1. Pt3Al (Pm-3m, No. 221), -1.6% biaxial strain in the (110) plane: r2SCAN lowest optical-branch frequency at the BZ center (negative for an imaginary mode) 92.52 cm-1
2. Mg6NiPtPd4 (I4/mmm, No. 139), +1.6% uniaxial strain along [001]: MACE-MPA-0 (machine-learned potential) (remark: doubtful: it relaxed to a cell whose proportions differ from the given one's by over 8%) lowest optical-branch frequency at the BZ center (negative for an imaginary mode) 74.21 cm-1
3. Al3Ga2N4P (Imm2, No. 44): PBEsol compression modulus 159 GPa
4. CdHg2Mn2O5 (R3m, No. 160), on the lattice of CdHg2Zn2O5: HSE06 DOS within ~0.2 eV of EF 0.099 states/eV per atom, spin polarization ratio near the Fermi energy 55.31 %, maximum spin magnetic moment on a single atom 4.104 μB
5. VRh (Pm-3m, No. 221): RPA@PBEsol (remark: doubtful: it includes the strain energy of another functional's geometry) enthalpy of formation -0.24 eV atom⁻¹
6. Zr4AsN2S (P-6m2): r2SCAN DOS within ~0.2 eV of EF 0.380 states/eV per atom
7. InAl2P2As (I-4m2, No. 119), -3% biaxial strain in the (110) plane: GFN1-xTB (tight binding) average volume per atom 22.2 Å^3/atom
8. WNi2Al (P4/mmm, No. 123): HSE06 (remark: doubtful: it includes the strain energy of another functional's geometry) enthalpy of formation -0.23 eV atom⁻¹
9. Ca2RuZn3 (R-3m, No. 166): r2SCAN lattice constant a 5.436 Å, unit cell dimension c 13.07 Å, theoretical density 5.623 g/cm3, average nearest-neighbour interatomic distance 2.826 Å, avg. distance from Ca to its 16 NNs 3.203 Å
10. Pd4SiGe3 (Pmm2): r2SCAN average volume per atom 19.9 Å^3/atom
11. BaSrSeTe (R3m, No. 160): PET-MAD-S 1.6 (machine-learned potential) elastic stiffness constant C44 29.39 GPa, Poisson's ratio (Voigt–Reuss–Hill average) 0.248, polycrystalline longitudinal sound velocity 3.716 km s⁻¹, polycrystalline transverse sound velocity 2.151 km s⁻¹, Debye temperature (elastic) 213.6 K
12. Y2BiO2 (I4/mmm, No. 139), +3% uniaxial strain along [100]: HSE06 lowest optical-branch frequency at the BZ center (negative for an imaginary mode) 56.05 cm-1
13. CrAg3S4 (P-43m): PBEsol compression modulus 29 GPa
14. In5GaAs2Sb4 (C2, No. 5), +3% biaxial strain in the (001) plane: r2SCAN strain energy Es 14.50 meV per atom, average of the two in-plane principal stresses (tension taken as positive) 2.375 GPa
15. Ti2TaNb3 (Cmmm, No. 65), on the lattice of Ti2TaMo3: vdW-DF-C09 calculated band gap Eg 0.00 eV
16. FeIr3 (I4/mmm, No. 139): PBEsol (remark: without LO-TO splitting) highest phonon wavenumber at q = 0 (without LO–TO splitting) 217 cm-1
17. Hf2ZrSSe5 (Cm), +2% biaxial strain in the (001) plane: HSE06+D3 lowest optical-branch frequency at the BZ center (negative for an imaginary mode) 55.67 cm-1
18. CuSn2 (Fm-3m, No. 225): PET-OMAD-S (machine-learned potential) average volume per atom 21.7 Å^3/atom
19. AgF2H (P63/mmc), +4.5% shear strain between [1-100] and [0001]: PBEsol (remark: without LO-TO splitting) highest phonon wavenumber at q = 0 (without LO–TO splitting) 2128 cm-1
20. Rb2O (rubidium oxide) (P63/mmc, No. 194): SCAN+rVV10 (remark: doubtful: it relaxed to a cell whose proportions differ from the given one's by over 8%) average volume per atom 32.8 Å^3/atom [experimental value: Rb2O (Fm-3m): volume 25.52 Å³/atom (diffraction)]
21. HHgCl3 (P-1): r2SCAN+D3(BJ) lowest optical-branch frequency at the BZ center (negative for an imaginary mode) 19.45 cm-1
22. CaSnSi2O7 (C2, No. 5): r2SCAN+D3(BJ) static relative permittivity 9.2
23. W8NbMo (P-1), -1.5% biaxial strain in the (001) plane: r2SCAN calculated band gap Eg 0.00 eV
24. LaLuCu2O2Se2 (P4mm, No. 99), on the lattice of LaLuCu2O2Te2: r2SCAN (remark: without LO-TO splitting) highest phonon wavenumber at q = 0 (without LO–TO splitting) 449 cm-1
25. WAs2 (C2/m), -0.5% biaxial strain in the (001) plane: MS-B86bl DOS within ~0.2 eV of EF 0.358 states/eV per atom, strain energy Es 0.858 meV per atom, average of the two in-plane principal stresses (tension taken as positive) -1.607 GPa
26. CaLa2SnO6 (R3, No. 146): r2SCAN+rVV10 electron effective mass m* 0.67 mₑ
27. Mg4SnSe5 (Immm, No. 71): PBEsol average volume per atom 21.7 Å^3/atom
28. HfNb3CN3 (P3m1, No. 156): PBEsol DOS within ~0.2 eV of EF 0.401 states/eV per atom, Hill shear modulus 171.0 GPa, polycrystalline Young's modulus (Hill) 434.4 GPa, elastic stiffness constant C11 565.7 GPa, elastic stiffness constant C12 188.1 GPa, elastic stiffness constant C13 180.5 GPa
29. CsInSe (C2/m): LDA calculated smallest valence-to-conduction band gap at the same k-point 1.122 eV
30. Ti2Zn2Sn (Cmmm, No. 65), on the lattice of Sc2Zn2Sn: r2SCAN average nearest-neighbour interatomic distance 2.702 Å, average of the 13 shortest interatomic distances from the Ti site 3.076 Å
31. TaRu2In (Fm-3m): LDA enthalpy of formation -0.32 eV atom⁻¹
32. LaN (P63/mmc): r2SCAN (remark: doubtful: the gap is so narrow that the bands may be crossed or inverted) calculated smallest valence-to-conduction band gap at the same k-point 0.753 eV